Simulation summary

ZnSnO3 in #160 by r2SCAN+rVV10 => theoretical minimum vertical band gap 0.382 eV; vs observed: ZnSnO3 (R-3): band gap = 3.7 eV (powder, optical absorption)
MgZnO2 in R-3m, -2.4% biaxial strain in the (0001) plane by optB88-vdW => energy relative to the unstrained structure 13.02 meV/atom, half-trace of the in-plane stress tensor (compression negative) -9.425 GPa
CdZnO2 in R3m, +2% biaxial strain in the (0001) plane, other dimensions held by PBE (remark: doubtful: the gap is so narrow that the bands may be crossed or inverted) => theoretical minimum vertical band gap 0.023 eV
InGaAl2O6 in Cm, +4.5% biaxial strain in the (010) plane, other dimensions held by PBE0@PBE => theoretical minimum vertical band gap 4.565 eV
BaAg2TiSe4 in I222 by PET-MAD-S 1.6 (machine-learned potential) => Voigt–Reuss–Hill shear modulus 13.07 GPa, Young's modulus (Voigt–Reuss–Hill average) 34.99 GPa
Ge2SiN4 in #11, -1.5% equibiaxial strain in (001) by PBE+D3(BJ) => theoretical energy gap 3.1 eV
In5P3As2 in Cm, +2.4% uniaxial strain along [010] by GFN1-xTB (tight binding) => energy relative to the unstrained structure 2.805 meV/atom, axial stress under uniaxial loading (tensile positive) 1.399 GPa
Ga2InSb2As in #156, pressurized to 6 GPa by GW (G0W0@PBE) => theoretical minimum vertical band gap 0.872 eV
ordered Hf0.5Zr0.5SeTe in #10, with the lattice vectors of HfPtSe2Te2 by rev-vdW-DF2 => mean nearest-neighbour (NN) spacing 2.714 Å, mean bond length between the Zr site and its 6 nearest neighbours 2.738 Å
InSb3S6 in #160 by PET-OMAD-S+D3(BJ) (machine-learned potential) => bulk modulus K 48 GPa
K2OsCl3Br3 in #42 by r2SCAN (remark: doubtful: it includes the strain energy of another functional's geometry) => E_f -1.3 eV/atom
W2MoGe3Si3 in #8 by PBE (remark: doubtful: it includes the strain energy of another functional's geometry) => E_f -0.2 eV/atom
WVS2Te2 in P3m1 by PBE+D3(BJ) => a 3.330 Å, cell length c 12.62 Å, volumetric mass density 7.596 g/cc, mean nearest-neighbour (NN) spacing 2.488 Å
ordered In0.25Ga0.75Sb in #156 by PET-MAD-S 1.6 (machine-learned potential) => Voigt–Reuss–Hill shear modulus 27.06 GPa, Young's modulus (Voigt–Reuss–Hill average) 68.00 GPa, elastic stiffness coefficient c11 86.01 GPa, elastic stiffness coefficient c12 29.58 GPa, elastic stiffness coefficient c13 21.74 GPa, elastic stiffness coefficient c33 101.0 GPa
Ga2AsCl in #31, +1% equibiaxial strain in (001) by WC => theoretical energy gap 0.7 eV
ordered Ca0.5Sr0.5Ti0.5Zr0.5O3 in #216 by PBEsol => volumetric mass density 4.735 g/cc, mean nearest-neighbour (NN) spacing 2.126 Å, a 7.984 Å, mean bond length between the Ca site and its 12 nearest neighbours 2.823 Å
Ba2TiSnO6 in #123, pressurized to 4 GPa by PET-MAD-S 1.6+D3(BJ) (machine-learned potential) => atomic volume 13 Å^3/atom
wurtzite ZnTe in #186, +0.5% equibiaxial strain in (0001) by PBE+D3(BJ) => atomic volume 28 Å^3/atom; vs observed: unstrained ZnTe (P63mc): volume = 27.59 Å³/atom (diffraction)
AlB3N2Sb2 in P3m1 by r2SCAN+rVV10 => DOS within ~0.2 eV of EF 0.198 states/eV per atom
TiSnS3Se in #156, -1.5% equibiaxial strain in (0001) by PBE+D3(BJ) => strain along the (0001) plane normal 0.991 %
Hf3ZrS6Se2 in Pm by PBE+D3(BJ) => atomic volume 22 Å^3/atom
Ge3C in #115 by GFN1-xTB (tight binding) => softest optical mode frequency at q = 0 (negative if unstable) 77.81 cm^-1
PbCl2-type CaF2 by PBEsol => E_f -3.9 eV/atom; vs observed: CaF2 (fluorite, Fm-3m): formation enthalpy = -4.2425 eV/atom (298.15 K)
SnPbSeTe in Pmm2 by PBE => E_f -0.4 eV/atom
Mg2ZnO3 in #12 by PBE => a 13.18 Å, b-axis lattice constant 3.031 Å, cell length c 6.048 Å, volumetric mass density 4.579 g/cc, mean nearest-neighbour (NN) spacing 2.125 Å, lattice angle β of the conventional cell 103.3 °
YScO3 in #167, pressurized to 1.5 GPa by r2SCAN => theoretical energy gap 4.4 eV; vs observed: YScO3 (phase not stated): band gap = 5.8 eV (film, co-sputtered on Ge)
PbMnPAs in #156 by PBEsol => volumetric mass density 7.559 g/cc, mean nearest-neighbour (NN) spacing 2.395 Å, a 3.484 Å, cell length c 7.692 Å, mean bond length between the Mn site and its 4 nearest neighbours 2.195 Å
β-NaS in #194, pressurized to 2 GPa by PBEsol => harmonic average of the effective mass of holes over crystal directions 0.870 m₀
In2Ga2AlN5 in I-4m2 by PBEsol => conduction-band effective mass 0.11 m₀
Co2NiCu2 in #44 by MACE-MPA-0 (machine-learned potential) (remark: without LO-TO splitting) => ω_max(Γ) 250 cm^-1
In4N3Cl3 in #8, +1% equibiaxial strain in (001) by r2SCAN => theoretical energy gap 0.3 eV
In2GaN3 in #119 by PBEsol => Voigt–Reuss–Hill shear modulus 64.32 GPa, Young's modulus (Voigt–Reuss–Hill average) 168.6 GPa, elastic stiffness coefficient c11 255.4 GPa, elastic stiffness coefficient c12 63.56 GPa, elastic stiffness coefficient c13 124.2 GPa, elastic stiffness coefficient c33 201.5 GPa